Simulation summary

trigonal CsKPH (space group P3m1, trigonal) was studied in B1WC, where its volume equals 30.4 Å³ per atom.
MgHg2Zn3S6 (space group P3m1) was studied in GW (G₀W₀@HSE06), where its computed band gap equals 2.16 eV.
trigonal Nb4Ta3Mo2 (space group P-3m1, trigonal) was studied in HSE06, where its formation energy equals -0.04 eV per atom.
tetragonal Ag2CuSi (space group P4/mmm, tetragonal) was studied in PBEsol+SOC (remark: doubtful: it includes the strain energy of another functional's geometry), where its formation energy equals 0.18 eV per atom.
tetragonal AlGa2PAs2 (space group I-4m2, tetragonal) was studied in GGA-PBEsol, where its hole mass (harmonic mean over directions) equals 0.172 m_e, its shear modulus (Hill average) equals 44.58 GPa, its Young's modulus (Hill average) equals 111.6 GPa, its elastic constant C11 equals 143.1 GPa and its elastic constant C12 equals 27.58 GPa.
Within HSE06, TaNb3PN3 (space group Cm) is found to have a formation energy of -1.03 eV per atom.
Within SevenNet-l3i5 (machine-learned potential), hexagonal Ca3SeC3 (space group P-6m2, hexagonal) is found to have a volume of 19.2 Å³ per atom.
Sc2GaAlN4 (space group I-4) was studied in MACE-MPA-0 (machine-learned potential), where its shear modulus (Hill average) equals 48.65 GPa, its Young's modulus (Hill average) equals 130.6 GPa, its elastic constant C11 equals 172.8 GPa, its elastic constant C12 equals 116.1 GPa, its elastic constant C13 equals 121.7 GPa and its elastic constant C33 equals 178.9 GPa.
Within BEEF-vdW, tetragonal BaRhSnGe2 (space group I4mm, tetragonal) (lattice parameters set to BaNiSnGe2 values) is found to have a density of states within about 0.2 eV of the Fermi level of 0.378 states/eV per atom.
Within HSE06+D3(BJ), trigonal Sn3Se4Te2 (space group P3m1, trigonal) (at 3 GPa) is found to have a computed band gap of 0.00 eV.
Within r²SCAN, orthorhombic CsO (space group Cmce, orthorhombic) (uniaxial strain ∥ [010]: +2.25%, transverse dimensions constant) (remark: without LO-TO splitting) is found to have a highest zone-center phonon of 818 cm⁻¹. In experiments on unstrained CsO (Immm), the highest zone-centre phonon is 742 cm⁻¹ (by Raman scattering).
Within GGA-PBEsol, η-Mn3N2 (+3% (001) biaxial strain) is found to have a density of states within about 0.4 eV of the Fermi level of 0.592 states/eV per atom, a highest zone-centre vibration of the computed cell of 667.5 cm⁻¹, a largest spin moment on one atom of 2.676 μB and an energy relative to the unstrained cell of 20.50 meV/atom. Measurements on unstrained Mn3N2 (I4/mmm) find an ordered moment of 3.4 μB (for Mn, 11 K, neutron powder diffraction).
Within r²SCAN, tetragonal W2MoPd (space group P4/mmm, tetragonal) is found to have a volume of 15.6 Å³ per atom.
Within DSH, monoclinic Ba2Sr4Se3Te3 (space group C2/m, monoclinic) is found to have a computed band gap of 3.05 eV.
orthorhombic PdSbSe (space group Pmn2_1, orthorhombic) was studied in r²SCAN, where its density equals 7.555 g/cm³, its mean distance to the nearest neighbour equals 2.615 Å, its lattice constant a equals 4.045 Å, its lattice constant b equals 5.245 Å, its lattice constant c equals 6.364 Å and its mean distance from the Pd site to its 6 nearest neighbours equals 2.654 Å. As measured, PdSbSe (milotaite, P213) has a density of 8.09 g/cm³ (calculated from X-ray cell).
rhombohedral Mg3CdS4 (space group R-3m, rhombohedral) was studied in GGA-PBEsol, where its computed band gap equals 1.79 eV.
monoclinic HfZrSnS6 (space group Cm, monoclinic) (+1% (001) biaxial strain) was studied in GW (G₀W₀@r²SCAN), where its computed band gap equals 1.59 eV.
Within HSE06, NaO3 (space group P21) (+1% uniaxial strain along [001]) (remark: doubtful: it relaxed to a cell whose proportions differ from the given one's by over 8%) is found to have a computed band gap of 0.00 eV.
Ag2ZnSnS4 (space group Pc) (+1.5% biaxial strain in the (001) plane) was studied in HSE06, where its longest distance from Sn to its first shell of neighbours equals 2.422 Å and its strain normal to the (001) plane equals -1.515 %.
monoclinic Be2Hg4TeSe5 (space group Cm, monoclinic) (-1.5% (001) biaxial strain) was studied in HSE06, where its lowest optical phonon at the zone centre (negative if imaginary) equals 28.80 cm⁻¹.
Within PET-OMAD-S (machine-learned potential), trigonal GaAl3AsSb3 (space group P3m1, trigonal) (uniaxial [0001] strain of -1.2%) is found to have a volume of 27.3 Å³ per atom.
Within HSE06, La2RhPd (space group Amm2) is found to have a formation energy of -0.93 eV per atom.
Within TASK, CsMgAgTe2 (space group I-4m2) is found to have an electron effective mass of 0.27 electron masses.
tetragonal Cu3BS4 (space group I-42m, tetragonal) was studied in GGA-PBEsol, where its bulk modulus equals 109 GPa.
Within r²SCAN, tetragonal Hf2CuGe (space group P4/mmm, tetragonal) is found to have a density of 11.86 g/cm³, a mean distance to the nearest neighbour of 2.850 Å, a lattice constant a of 4.289 Å, a lattice constant c of 3.753 Å and a mean distance from the Hf site to its 12 nearest neighbours of 2.911 Å.
Within PET-MAD-S 1.6 (machine-learned potential), Ga2AlN3 (space group P3m1) (at 10 GPa) is found to have a mean lattice thermal conductivity at 300 K of 175.3 W/(m K), a lattice thermal conductivity across the c axis at 300 K of 194.3 W/(m K), a lattice thermal conductivity along the c axis at 300 K of 137.1 W/(m K) and a mean lattice thermal conductivity at 300 K with a single isotope of each element of 200.8 W/(m K).
tetragonal YAgZnAl2 (space group I4mm, tetragonal) was studied in MACE-MPA-0 (machine-learned potential), where its shear modulus (Hill average) equals 35.40 GPa, its Young's modulus (Hill average) equals 93.27 GPa, its elastic constant C11 equals 107.6 GPa, its elastic constant C12 equals 67.02 GPa, its elastic constant C13 equals 72.85 GPa and its elastic constant C33 equals 131.0 GPa.
Within r²SCAN, hexagonal IrCu3 (space group P6_3/mmc, hexagonal) is found to have a density of states within about 0.2 eV of the Fermi level of 0.891 states/eV per atom.
Within r²SCAN, tetragonal PdCuZnAl (space group P4mm, tetragonal) is found to have a lattice constant a of 3.002 Å, a lattice constant c of 5.943 Å, a density of 8.134 g/cm³ and a mean distance to the nearest neighbour of 2.559 Å.
InAlPSb (space group Pmm2) (at 2 GPa) was studied in PET-MAD-S 1.6 (machine-learned potential), where its mean lattice thermal conductivity at 300 K equals 19.07 W/(m K) and its mean lattice thermal conductivity at 300 K with a single isotope of each element equals 19.22 W/(m K).
Within GGA-PBEsol, orthorhombic Mo3Al5 (space group Cmmm, orthorhombic) is found to have a volume of 14.9 Å³ per atom.
trigonal InAlP2 (space group P3m1, trigonal) (uniaxial strain ∥ [0001]: -2.25%, transverse dimensions constant) was studied in r²SCAN, where its computed band gap equals 1.87 eV. In experiments on In0.5Al0.5P (zincblende random alloy, F-43m), the smallest direct gap is 2.6 eV (film, low-temperature optical absorption).